First-principles data

GaRuO4 [I41md] | r²SCAN | shear modulus 93 GPa | Young's modulus 246 GPa
monoclinic VLaSrO4 [Cc, no. 9] | r²SCAN | density 6.02 g/cm³ | energy above competing phases -14 meV/atom | cohesive energy 6.33 eV/atom
monoclinic MoHf2O7 [P2_1/c, no. 14] | r²SCAN+rVV10 | volume 11.7 Å³ per atom
W2N3 [P63/mmc], no spin | r²SCAN | formation energy -0.19 eV per atom
monoclinic Sc2Ni3O6 [C2/m, no. 12] | r²SCAN+U | largest atomic moment 1.68 μB | magnetisation 0.00 T | lead of parallel spins over the best other order -1.9 meV per magnetic atom
BaIr2O5 [P-1] | r²SCANh | volume 15.2 Å³ per atom
AgGa2As [Pm] | r²SCAN+rVV10 | formation energy -0.17 eV per atom
tetragonal OsFeO4 [I4_1md, no. 109] | r²SCAN+U | formation energy -1.43 eV per atom
NiAs-type MnO | HSE06 | calculated band gap 3.13 eV; vs measured: MnO (Fm-3m): band gap 3.6 eV
SrBe3O4 [P-62c] | r²SCAN | bulk modulus 148 GPa
rhombohedral PtMnMgCuSe4 [R3m, no. 160] | r²SCAN+rVV10 | formation energy -0.70 eV per atom
Ga2IrO6 [P321], (0001) surface | r²SCAN (remark: may be polar) | surface energy 1.06 J/m²
monoclinic GeMoSe5 [Pc, no. 7] | r²SCAN+rVV10 | density 5.11 g/cm³ | energy above competing phases 60 meV/atom | cohesive energy 3.76 eV/atom
cubic Y2O3 [Ia-3, no. 206] | r²SCAN | electronic permittivity by r2SCAN 3.75; vs measured: electronic permittivity 3.72 (square of refractive index)
orthorhombic PbNa4O4 [Cmcm, no. 63] | r²SCAN | volume 15.6 Å³ per atom
orthorhombic Yb2La2Te5 [Pmc2_1, no. 26] | r²SCAN+rVV10 | calculated band gap 0.00 eV
tetragonal OsFe [P4/nmm, no. 129] | r²SCAN | magnetisation μ0M in r2SCAN 1.43 T | self-consistent anisotropy field in r2SCAN -19.1 T | self-consistent bound on the energy product in r2SCAN 0 kJ/m³ | self-consistent magnetic hardness κ in r2SCAN 0.00
monoclinic SnBiLuO6 [P2/c, no. 13] | r²SCAN+rVV10 | density 8.95 g/cm³ | cohesive energy 5.23 eV/atom
Sr4ScO5 [P-3m1] | r²SCAN | volume 15.5 Å³ per atom
cubic CuLiTe [F-43m, no. 216] | r²SCAN+rVV10 | density 5.55 g/cm³ | energy above competing phases 84 meV/atom | cohesive energy 3.28 eV/atom
Mn4Cu2Ga2N [I4/mmm] | r²SCAN | magnetic moment 0.04 μB per atom
MnFeSc2O6 [Ibca] | r²SCAN+U | gain of a spin spiral over the lowest collinear order 0.0 meV per magnetic atom | share of a twist's cost that competing couplings take away 30 % | angle from collinear of the spiral's nearest spins that turn 0.00 ° | twist of the spin spiral 0 ° per nm
trigonal UTl2O6 [P321, no. 150] | r²SCAN+rVV10 | formation energy -1.84 eV per atom
Y2PdAs2 [P63/mmc] | the RPA on formation and cohesion (on r²SCAN's orbitals) | cohesive energy by the RPA 5.01 eV per atom